Simulation summary

1. MgNiSb (F-43m, cubic), on the lattice of MgPdSb: LDA magnetic moment 0.00 μB per atom
2. TiSiC2 (P3m1, trigonal), -2% uniaxial strain along [0001]: HSE06 calculated min. direct gap 1.763 eV
3. Nb2TaC3 (P-3m1, trigonal): r2SCAN ρλ figure of merit for basal-plane transport 8.008 10⁻¹⁶ Ω m², (ρλ)_c 8.528 10⁻¹⁶ Ω m², polycrystalline Poisson's ratio ν (Hill average) 0.224, polycrystalline longitudinal sound velocity 7.824 km/s, shear sound speed (polycrystalline) 4.667 km/s, Debye temperature (elastic) 687.3 K
4. BaCd (Pm-3m): r2SCAN D(E) averaged from about 0.2 eV below to about 0.2 eV above EF 0.734 states/eV per atom, average electron speed at the Fermi level 6.215 10⁵ m/s, Drude plasma energy ħω_p averaged over directions 4.570 eV, bulk resistivity × MFP, directional mean 15.98 10⁻¹⁶ Ω m²
5. NaCl-type BaTe: optB88-vdW calculated min. direct gap 2.485 eV
6. Zn2STe (R3m, rhombohedral), -0.5% uniaxial strain along [0001]: PBEsol mean transverse strain ε_trans 0.128 %
7. B3N2P (I-4m2, tetragonal), on the lattice of B3N2As: LDA electron effective mass 0.41 m0
8. ZnO (F-43m), +3% biaxial strain in the (111) plane: PBEsol atomic volume 12.2 A^3/atom; vs lab value: unstrained ZnO (P63mc): volume = 11.90 Å³/atom (293 K, diffraction)
9. face-centered cubic Pd: LDA (remark: doubtful) D(E) averaged from about 0.4 eV below to about 0.4 eV above EF 1.576 states/eV per atom
10. wurtzite AlN (P63mc, hexagonal): PBEsol atomic volume 10.5 A^3/atom; vs lab value: volume = 10.43 Å³/atom (diffraction)
11. RbLaSe2 (R-3m, rhombohedral): PBEsol calculated E_gap 2.15 eV
12. TaNbCN (P3m1): PBEsol compression modulus 230 GPa
13. CaF2 (Fm-3m, cubic), -1% biaxial strain in the (001) plane: TPSS calculated E_gap 8.01 eV; vs lab value: unstrained CaF2 (Fm-3m): band gap = 12.0 eV (approximate value)
14. L12 Ni3Ge (Pm-3m, cubic): PET-OMAD-S (machine-learned potential) polycrystalline longitudinal sound velocity 5.934 km/s, shear sound speed (polycrystalline) 3.142 km/s, Debye temperature (elastic) 471.1 K
15. Na4ICl3 (Pm-3m, cubic): GW (G₀W₀@PBE) calculated E_gap 7.13 eV
16. α-quartz SiO2 (P3121), +0.5% biaxial strain in the (0001) plane: PBEsol (remark: without LO-TO splitting) ω_max(Γ) 1142 cm^-1; vs lab value: unstrained SiO2 (P3221): highest zone-centre phonon = 1157 cm⁻¹ (1.5 K, infrared reflectivity fit)
17. CaZn2Sb2 (P-3m1), -1.5% biaxial strain in the (0001) plane: SevenNet-l3i5 (machine-learned potential) atomic volume 25.8 A^3/atom; vs lab value: unstrained CaZn2Sb2 (P-3m1): volume = 25.50 Å³/atom (diffraction)
18. TiAgGa2 (P3m1, trigonal), on the lattice of TiAgAl2: PBEsol D(E) averaged from about 0.2 eV below to about 0.2 eV above EF 0.819 states/eV per atom, average electron speed at the Fermi level 2.604 10⁵ m/s, Drude plasma energy ħω_p averaged over directions 3.892 eV, unscreened plasma energy in the basal plane 4.224 eV, c-axis unscreened plasma energy 3.123 eV, bulk resistivity × MFP, directional mean 11.43 10⁻¹⁶ Ω m²
19. magnesite (MgCO3) (R-3c): TPSS atomic volume 9.5 A^3/atom; vs lab value: volume = 9.31 Å³/atom (297 K, diffraction)
20. δ-HfN, +3% biaxial strain in the (001) plane: PBEsol ρ(300 K) 14.8 micro-ohm cm; vs lab value: unstrained HfN (rock-salt, Fm-3m): resistivity = 33 μΩ cm (bulk, approximate)
21. SnSi5 (I-4m2, tetragonal): LDA (remark: without LO-TO splitting) ω_max(Γ) 487 cm^-1
22. ZnHg3Te4 (P-43m, cubic): PBEsol G_Hill 15.37 GPa, E_Hill 41.33 GPa, largest normal-mode wavenumber at the simulation cell's Brillouin-zone center 167.9 cm^-1, enthalpy of mixing ΔH_mix from the F-43m end members ZnTe and HgTe 8.402 meV/atom, polycrystalline Poisson's ratio ν (Hill average) 0.345, polycrystalline longitudinal sound velocity 2.957 km/s
23. marcasite-type RuAs2 (Pnnm): rSCAN electron effective mass 0.73 m0
24. Na (Im-3m, cubic): PBEsol unit-cell parameter a 4.152 Å, density ρ 1.066 g/cm³, average nearest-neighbor distance ⟨dNN⟩ 3.596 Å, mean nearest-neighbour (NN) distance of sodium for a coordination number of 8 3.596 Å; vs lab value: a = 4.291 Å (293 K, diffraction), density = 0.97 g/cm³ (bcc)